First-principles data

CaOF (C2/m), N substituting for O, 1 in 8 by DFT (PBEsol) (remark: doubtful) -> calculated widest gap near the Fermi level 1.973 eV
W₂Ta₂S₇Se (Cm), 2D sheet, thickness of 2 layers by r2SCAN meta-GGA (remark: doubtful) -> electron affinity 5.76 eV
NbSn2 (I4/mmm), (100) surface, 7.3 Å film by HSE06 hybrid DFT -> density of states within about 0.2 eV of the Fermi level 0.424 states/eV per atom
Pt₂PdSb₂ (R3̄m), Sb-site Ga (Ga_Sb), sublattice concentration 1/14 by PET-OMAD-S (machine-learned potential) -> substitution energy 0.04 eV
Bi₂O₂BrI (P4mm), 2D sheet, thickness of 2 layers by r2SCAN meta-GGA -> calculated band gap 1.79 eV [experimental value: bulk Bi2O2BrI (alloy, P4/nmm): band gap = 1.86 eV (optical absorption edge)]
Ga₂In₂N₃As (R3m), (112̄0) face, film 8.9 angstroms in thickness by HSE06 hybrid DFT -> calculated band gap 0.51 eV
CrMo₃Hf₂ (R3̄m), neutral Mo-on-Cr antisite defect (Mo_Cr), 24-atom host supercell by TASK -> density of states within about 0.4 eV of the Fermi level 0.523 states/eV per atom
Sc2BiO2 (I4/mmm), (101) surface, 3.5 Å film by HSE12 -> calculated band gap 0.00 eV